hexagonal NiSn3 [P63/m] was studied in r2SCAN, where its atomic volume equals 22 Å3/atom.

tetragonal CuMgInF6 [P42nm] was studied in r2SCAN, where its reflectivity at 450 nm equals 3 %, its reflectivity at 550 nm equals 3 %, its reflectivity at 633 nm equals 6 % and its reflectivity at 650 nm equals 6 %.

tetragonal CrRu3Ga2 [P4/mmm] was studied in r2SCAN, where its bare Drude plasma energy equals 4.92 eV, its minimum principal-axis bare plasma energy ħω_p,min equals 3.90 eV, its energy of the lowest plasmon mode equals 20.21 eV, its solar-weighted absorptance of an optically thick sample equals 41 %, its fraction of daylight transmitted by a 10-nm-thick film equals 20 % and its spectral width of the indefinite-permittivity range equals 0.00 eV.

monoclinic PdAuTe3 [P21/m] was studied in r²SCAN+rVV10, where its minimum palladium–tellurium bond distance d_min equals 2.68 angstrom and its minimum gold–tellurium bond distance d_min equals 2.70 angstrom.

cubic PdPtAgSb [F-43m] was studied in r2SCAN, where its free-carrier plasma frequency equals 6.04 eV, its root-mean-square Fermi velocity equals 8.36 ×10⁵ m/s and its bulk resistivity × electron mean free path equals 11.3 ×10⁻¹⁶ Ω m².

orthorhombic SrCaPdSi3 [Fmmm] was studied in r2SCAN, where its wavelength of the reflectance dip equals 540 nm and its reflectivity at the bottom of the spectral dip equals 36 %.

Within r2SCAN, orthorhombic HfRh [Immm] is found to have a Hf 5d orbital occupancy per atom of 2.9, an E_F-referenced center of mass of the occupied Hf 5d partial DOS of -2.80 eV, a Rh 4d orbital occupancy per atom of 8.3 and an E_F-referenced center of mass of the occupied Rh 4d partial DOS of -3.14 eV.

double perovskite cesium sodium indium chloride was studied in r²SCAN+rVV10, where its CBM effective mass equals 0.48 mₑ.

Within r²SCAN+rVV10, C8H12ClNO6 [P-1] is found to have a minimum hydrogen–oxygen bond distance d_min of 0.98 angstrom, a minimum hydrogen–nitrogen bond distance d_min of 1.02 angstrom, a minimum carbon–hydrogen bond distance d_min of 1.08 angstrom, a minimum carbon–oxygen bond distance d_min of 1.36 angstrom, a nearest-neighbour spacing d(C–C) of 1.38 angstrom and a minimum oxygen–chlorine bond distance d_min of 1.44 angstrom.

monoclinic PbTi2O6 [C2/m] was studied in r2SCAN, where its Pb 6s orbital occupancy per atom equals 1.0, its occupied Pb 6s band center relative to the valence band maximum equals -6.78 eV, its Pb 6p orbital occupancy per atom equals 0.8, its occupied Pb 6p band center relative to the valence band maximum equals -3.36 eV, its Ti 3d orbital occupancy per atom equals 1.9 and its occupied Ti 3d band center relative to the valence band maximum equals -2.89 eV.

Within r2SCAN, SrPd2As [Pnma] is found to have a volume-normalised absorption cross-section of a small spherical particle in water over 400–700 nm of 15 μm²/μm³ and a volume-normalised absorption cross-section of a small spherical particle in water over 700–1350 nm of 6.8 μm²/μm³.

RbHoSe2 [R-3m] was studied in r²SCAN+rVV10, where its atomic volume equals 30 Å3/atom. When RbHoSe2 (R-3m) is measured, the volume is 29.92 Å³/atom (273 K, diffraction).

Within r2SCAN, tetragonal YCo2Ga2B [P4/mmm] is found to have a CIELAB lightness of 69, an a* value of 5, a b* value of -1 and a C*_ab of 5.

Within HSE06, trigonal Rb3SrCa2Cl9 [P-3m1] is found to have a calculated band gap E_g of 6.2 eV.

monoclinic K2PbHfTe4 [P2/m] was studied in r²SCAN+rVV10, where its Te 5s orbital occupancy per atom equals 1.8, its occupied Te 5s band center relative to the valence band maximum equals -10.81 eV, its Te 5p orbital occupancy per atom equals 4.7 and its occupied Te 5p band center relative to the valence band maximum equals -2.26 eV.

KMn(HCO2)3 [C2/c] was studied in r²SCAN+U, where its VB1–VB2 splitting in the spin channel of the VBM equals 0.20 eV.

orthorhombic magnesium selenate [Cmcm] was studied in r2SCAN, where its CBM effective mass equals 0.53 mₑ.

Within r²SCAN+rVV10, rhombohedral Tl2ScInI6 [R3] is found to have a Tl 6s orbital occupancy per atom of 2.0, an occupied Tl 6s band center relative to the valence band maximum of -4.57 eV, a Tl 6p orbital occupancy per atom of 0.9, a Sc 3d orbital occupancy per atom of 1.6, an In 5s orbital occupancy per atom of 1.9 and an occupied In 5s band center relative to the valence band maximum of -2.74 eV.

tetragonal La8Si5Sb [I-4] was studied in r2SCAN, where its free-carrier plasma frequency equals 1.34 eV, its root-mean-square Fermi velocity equals 1.63 ×10⁵ m/s, its bulk resistivity × electron mean free path equals 50.6 ×10⁻¹⁶ Ω m², its lowest Drude plasma frequency equals 1.04 eV, its maximum plasma frequency equals 1.78 eV and its product of bulk resistivity and mean free path (ρ_0λ) along the optimal axis equals 30.6 ×10⁻¹⁶ Ω m².

tetragonal MgW2Ir3 [P4/mmm] was studied in r2SCAN, where its minimum tungsten–iridium bond distance d_min equals 2.68 angstrom and its minimum magnesium–iridium bond distance d_min equals 2.76 angstrom.

Within r²SCAN+rVV10, monoclinic Y6Sb2TeSe3 [C2/m] is found to have a C46 of -12.2 GPa.

Within r2SCAN, triclinic Y3CoAg [P-1] is found to have an E_form of -0.1 eV atom⁻¹.

Within r²SCAN+U, monoclinic MnPuO4(OH)2 [Cm] is found to have a magnitude of the Mn spin magnetic moment with spin-orbit coupling of 3.24 μB, a magnitude of the Pu spin magnetic moment with spin-orbit coupling of 1.12 μB and a net μ_spin (SOC) of 4.92 μB per formula unit.

Within r2SCAN, tetragonal BaSrAg2O4 [I4/mmm] (remark: metallic, and in good metals electrons carry most of the heat) is found to have a ratio of bulk to shear moduli (K/G) of 1.92, a longitudinal sound velocity of 5.05 km s⁻¹, a transverse acoustic velocity of 2.80 km s⁻¹, a mean acoustic wave velocity of 3.12 km s⁻¹, a T_D of 370 K and a minimal lattice thermal conductivity (k_min) of 0.94 W/m-K.

rhombohedral BaSb2B2O7 [R32] was studied in GW (G0W0 from r²SCAN), where its calculated band gap E_g equals 4.5 eV.

tetragonal Ti3Mn2Ir [P4/mmm] was studied in r2SCAN, where its interband part of Im ε(ω) at a photon energy of 0.5 eV equals 48, its interband part of Im ε(ω) at a photon energy of 0.75 eV equals 26, its interband part of Im ε(ω) at a photon energy of 1 eV equals 25, its interband part of Im ε(ω) at a photon energy of 1.25 eV equals 29, its interband part of Im ε(ω) at a photon energy of 1.5 eV equals 31 and its interband part of Im ε(ω) at a photon energy of 2 eV equals 29.

monoclinic NaV(HPO4)2 [C2/c] was studied in r²SCAN+U, where its V 3d orbital occupancy per atom equals 3.1, its occupied V 3d band center relative to the valence band maximum equals -2.18 eV, its H 1s orbital occupancy per atom equals 0.4, its occupied H 1s band center relative to the valence band maximum equals -9.23 eV, its P 3p orbital occupancy per atom equals 1.1 and its occupied P 3p band center relative to the valence band maximum equals -6.83 eV.

monoclinic Rb3ThPu2S6 [C2/m] was studied in r²SCAN+rVV10, where its minimum thorium–sulfur bond distance d_min equals 2.81 angstrom, its minimum plutonium–sulfur bond distance d_min equals 2.86 angstrom and its minimum rubidium–sulfur bond distance d_min equals 3.32 angstrom.

triclinic PdSi4P4 [P1] was studied in HSE06, where its calculated min. direct gap equals 0.72 eV, its calculated band gap with SOC equals 0.27 eV and its calculated spin-orbit-corrected direct band-gap energy equals 0.71 eV.

Within r2SCAN, tetragonal Li2MgCdAs2 [P-4m2] is found to have an atomic volume of 20 Å3/atom.

Within r²SCAN+rVV10, orthorhombic Fe4TeSe3 [Amm2] is found to have a ratio of bulk to shear moduli (K/G) of 1.44, a longitudinal sound velocity of 3.04 km s⁻¹, a transverse acoustic velocity of 1.83 km s⁻¹, a mean acoustic wave velocity of 2.02 km s⁻¹, a T_D of 214 K and a minimal lattice thermal conductivity (k_min) of 0.47 W/m-K.

Within r²SCAN+rVV10, orthorhombic BaAg2SbTe4 [I222] is found to have a CIELAB lightness of 64, an a* value of 6, a b* value of -2 and a C*_ab of 6.